DFT results

RPBE run on α-Sn (Fd-3m) (remark: without LO-TO splitting) finished: highest optical phonon frequency at Γ = 167 1/cm; vs experiment: Sn (diamond cubic (alpha-Sn), Fd-3m): highest zone-centre phonon 198 cm⁻¹ (film, 300 K, Raman spectroscopy)